Simulation summary

Crystal	Space group	Case	observed	Method	Remark	Result
RuO(CH$_3$)F$_3$ on Ru(0001)	-	-	-	rev-vdW-DF2	-	d$_{max}$(C-H) within the adsorbate 1.20 Å; d$_{max}$(Ru-F) within the adsorbate 2.31 Å; Ru–O bond length in the adsorbate 2.13 Å
regular Al-O bond near the interface of Al2O3 on Ga-terminated GaAs(001)	-	1.2 Å into the amorphous Al2O3 from interface 1, the upper cation-terminated (001) face of GaAs against Al2O3, total charge 0, reaction: Al-O + HF → Al-F + H-O	-	RPBE	one path at one site in one model; the bonds that change differ from those named; may include a change elsewhere in the stack; not checked against measurements	ΔE$_{TS}$ vs. neutral site + HF(g) 1.38 eV; FS energy referenced to the separated reactants, neutral site and gas-phase HF -0.03 eV
hexagonal La$_2$O$_3$	P$\bar{3}$m1	carbon on the oxygen site adjacent to an oxygen vacancy defect (C$_{O}$–Vac$_{O}$), in the lowest form on its migration path	-	r2SCAN meta-GGA	a rival form or path lies close; not checked against measurements	relaxation volume ΔV$_{rel}$ of the 0 charge state 9.4 Å^3
otherwise hydrogen-terminated Si(001) 2x1 surface	-	reaction SiHCl3(g) → SiHCl2* + Cl* (dissociative adsorption; SiHCl2 goes to the Ge atom and Cl to the Si atom) at the two atoms of one dimer (bare Si and bare Ge), 2.36 nm² cell	-	r2SCAN+rVV10	this method missed its lab check on barriers	energy barrier measured from the adsorbed state 0.23 eV; transition-state energy relative to the separated reactants -0.17 eV; E$_a$,rev 2.02 eV; overall barrier height, largest energy difference between any state and a later, higher one 0.23 eV
low-density amorphous structure of InGaZnO$_4$ at 5.24 grams per cubic centimetre	-	O atom (neighbours Zn at 1.90 Å (which has 3 O), Zn at 1.90 Å (3 O), Zn at 1.95 Å (4 O); 2.81 Å from the defect) at an O vacancy holding one H (charge +1; as H on metal; the missing O was bonded to 1 In and 2 Zn; nearest metals In at 1.9 Å, Zn at 2.2 Å, Zn at 2.3 Å, Zn at 3.3 Å and In at 4.1 Å)	-	HSE06 on r2SCAN geometries	such values missed their lab check; a learned potential made the glass; includes a lasting rearrangement of the glass	¹⁷O NMR quadrupolar coupling parameter C_Q 5.31 MHz; η$_Q$ 0.52
the aqueous equilibrium C4H15N3²⁺ ⇌ C4H14N3⁺ + H⁺	-	ligand, in any protonation state: diethylenetriamine	-	LC-ωPBE-D3(BJ)/SMD//B3LYP-D4 with no outer waters and a literature proton hydration energy	the same calculation in ωB97M-V/SMD missed its lab check; the method's mean absolute error on like measurements is 3.8 log units	pK_a at 25 °C 9.0
hydrolysis of the Si-O bond in SiF$_3$-OB(OH)$_2$ (a borosilicate glass cluster model) by water in aqueous solution	-	3 further explicit waters, in pure water, associative path	-	r2SCAN-D4/SMD//B3LYP-D4	this method missed its lab check	activation free energy at 25 °C (largest rise from the reactants or any earlier minimum) 26.9 kJ mol⁻¹; decadic logarithm of the Eyring–Polanyi rate per bond in s⁻¹ at 25 °C in neat water 8.1
O2 adsorbed on bare Cu(111)	-	coverage 1.14 per nm², intact	-	RPBE	the same calculation in r2SCAN+rVV10 missed its lab check	adsorption energy, defined as E(adsorbate/surface) − E(surface) − E(free adsorbate) -0.33 eV
alpha-cristobalite SiO$_2$ (101) surface carrying 4.9 × 10¹⁴ single silanols/cm²	-	band of the antisymmetric deformation of CH3 bonded to N (mixed with the antisymmetric deformation of CH3 bonded to C; scissor of CH2 bonded to C and N; 7 modes per cell) at the reacting site after the step O-H* + Hf(NEtMe)4 → O-Hf(NEtMe)3* + HNEtMe, 1.6 nm² cell	-	rev-vdW-DF2	not checked against measurements; the product may have lower forms	surface-normal component of the infrared intensity per cell 8.0 km/mol
Mn impurity in a Σ7 [$\bar{1}$11](321) symmetric tilt boundary of FCC Rh	-	substituting for Rh, 3.7 solute atoms per nm²	-	r2SCAN + Landauer transport	this method missed its lab check on pure metals' clean boundaries; what a magnetic solute adds depends strongly on the functional; may not be converged	spin-up RA product 1.20 fΩ m²; AR_↓ 1.37 fΩ m²
B-doped wurtzite GaN with B on 16.7% of cation sites	-	(0001) film at +3% biaxial strain, one quasi-random Ga40B8N48 cell, single domain	-	r2SCAN meta-GGA	not checked against measurements	e33 1.03 C/m2; e31 -0.01 C/m2; e15 0.02 C/m2; clamped-film piezoelectric coefficient e$_{31}$,f -0.25 C/m2
dissociation of (CH$_2$SiH$_3$)$_2$ into SiH$_3$CHCH$_2$SiH$_3$ and H in the gas phase	-	parent molecule: 1,4-disilabutane	-	CCSD(T)//ωB97X-D3(BJ)	not checked against measurements	bond strength (BDE, 0 K) 4.03 eV
clean GaP (110)	-	reaction Be (adatom) + Ga (top layer) → Be (top layer) + Ga (adatom) (an adatom's exchange into the top layer), 1.25 nm² cell	-	transition-state theory on ωB97M-V//r2SCAN+rVV10	not checked against measurements	log k (base 10, s⁻¹) relative to an intermediate as the starting state, T = 400 °C 8.8; log k (base 10, s⁻¹) relative to an intermediate as the starting state, T = 550 °C 9.6; log k (base 10, s⁻¹) relative to an intermediate as the starting state, T = 700 °C 10.1
monoclinic HfZrO$_4$	Pc	tungsten on the hafnium site (W$_{Hf}$), polar orthorhombic phase, Hf and Zr in alternate (001) planes, charge +2, atom: O with 1 W at 1.84 Å, 1 Hf at 2.32 Å and 1 Zr at 2.39 Å, 1.8 Å from the defect	-	r2SCAN meta-GGA	-	ground-state Bader charge of O -1.13 e; Bader charge difference Δq of O (defective minus pristine crystal) 0.19 e
3C-SiC	F$\bar{4}$3m	-	volume = 10.35 Å³/atom (diffraction)	rev-vdW-DF2	-	mean atomic volume 10 Å³ per atom
clean (0001)-oriented α-Al$_2$O$_3$ surface	-	F atom (bonded to C, and to Al of the surface) of intact adsorbed CF3COOH, coverage 0.73 per nm²	-	r2SCAN ΔSCF on r2SCAN+rVV10 geometries	not checked against measurements; at best metastable, as a reacted form is lower; a bond of the surface opens	F 1s core-level shift with respect to C-bound F in gaseous CF$_3$COOH -1.29 eV; initial-state term of ΔE$_B$(F 1s) relative to F attached to C in CF$_3$COOH gas 0.40 eV; core-hole screening part of the F 1s CLS relative to F bonded to C in an isolated CF$_3$COOH molecule -1.69 eV
CuInP$_2$S$_6$-structured CuInP$_2$S$_6$ in the monolayer limit	-	at +2% biaxial strain, uniform polarization reversal at fixed lattice	-	DFT (PBEsol)	not checked against measurements	switching barrier 243.29 meV per 10-atom cell
Pca2₁ HfO$_2$ with 6.25% Eu on cation sites, compensated by vacancies on 1.56% of O sites	-	stress-free, one quasi-random Hf30Eu2O63 cell, single domain, axis 1 the long one and 3 along the polarization as counted from fluorite	-	r2SCAN meta-GGA	not checked against measurements	C$_{44}$ 90 GPa; C$_{55}$ 80 GPa; C$_{66}$ 119 GPa
the gas-phase dissociative ionization e⁻ + ZrF(OH) → ZrF + OH⁺ + 2 e⁻	-	-	-	ωB97M-V//ωB97X-D3(BJ)	not checked against measurements; a ground state's spin is unsure	thermochemical threshold E$_{th}$(0 K) 18.37 eV
non-crystalline Ga-Zn oxide of metal composition Ga:Zn = 1:5	-	O atom (neighbours Zn at 1.84 Å (which has 3 O), Zn at 1.89 Å (4 O), Zn at 1.94 Å (4 O); 2.89 Å from the defect) at an O vacancy (charge 0; the missing O was bonded to 1 Ga and 2 Zn; nearest metals Ga at 1.6 Å, Zn at 1.7 Å, Zn at 2.4 Å, Zn at 2.8 Å and Zn at 2.8 Å)	-	r2SCAN meta-GGA	not checked against measurements; a learned potential made the glass; with the core hole its sign may differ	initial-state oxygen 1s core-electron binding energy minus its mean value in the film without defects -0.49 eV; initial-state contribution to the O 1s binding energy shift, referenced to the same atom with no defect present 0.45 eV
Cl atom elimination from YCl$_3$(NH$_3$) upon gas-phase electron capture to leave the YCl$_2$(NH$_3$)⁻ anion	-	-	-	B2GP-PLYP-D3(BJ)//ωB97X-D3(BJ)	not checked against measurements	thermochemical threshold E$_{th}$(0 K) 4.75 eV
gaseous CHF2CF2CH2	-	-	-	ωB97M-V//ωB97X-D3(BJ)	not checked against measurements	AEA to a weakly bound anionic complex of fragments 2.09 eV
hydrogenated amorphous silicon carbonitride (SiCN:H) with 39% H (modelled as Si36N22C28H54)	-	reaction Si-H + HF → Si-F + H2 of one molecule with one Si-H bond, at one 1.5 Å bond picked for a low product, with the attacked Si bonded to 1 H, 2 N and 1 C, and the leaving H to 1 Si	-	r2SCAN on r2SCAN+rVV10 geometries	barely checked against measurements; the glass is a bond-switching model; probably about 0.2 eV too low, to judge by coupled cluster on molecules	relative TS energy ΔE$_{TS}$ (w.r.t. the gas-phase reactant and guest-free glass) 1.12 eV; activation energy E$_a$ from the lowest-energy pre-reaction state at the bond 1.42 eV
gaseous NI⁻	-	in loosely held pieces, anion of: nitrogen monoiodide	-	ωB97M-V//ωB97X-D3(BJ)	-	GS spin multiplicity 4